Computed values

tetragonal ordered Lu₄FeIn₀.₅Ga₂.₅ (I4/mmm, #139) / PET-OMat-S (machine-learned potential) (remark: without LO-TO splitting) / highest zone-center phonon: 172 cm⁻¹
rhombohedral Cu₆Rh (R3̄m, #166) / MACE-MPA-0 (machine-learned potential) (remark: without LO-TO splitting) / highest zone-center phonon: 221 cm⁻¹
triclinic AuCdF₅ (P1̄, #2) / HSE06 (remark: without LO-TO splitting) / highest zone-center phonon: 610 cm⁻¹
orthorhombic CdLi₂SiSe₂Te₂ (Fmm2, #42) / MACE-MPA-0 (machine-learned potential) (remark: without LO-TO splitting) / highest zone-center phonon: 359 cm⁻¹
orthorhombic Zn₅Au₂Y (Immm, #71) / PET-OMAD-S (machine-learned potential) (remark: without LO-TO splitting) / highest zone-center phonon: 216 cm⁻¹
tetragonal In₄V₅ (I4/mmm, #139) / PET-OMat-S (machine-learned potential) (remark: without LO-TO splitting) / highest zone-center phonon: 289 cm⁻¹
tetragonal Pd₃Ni (P4/nmm, #129) / PET-OMat-S (machine-learned potential) (remark: without LO-TO splitting) / highest zone-center phonon: 250 cm⁻¹
monoclinic GeO₂ (P2₁/c, #14) / PBEsol (remark: without LO-TO splitting) / highest zone-center phonon: 954 cm⁻¹; vs experiment: GeO2 (rutile-type, P42/mnm): highest zone-centre phonon = 873 cm⁻¹ (300 K, micro-Raman spectroscopy)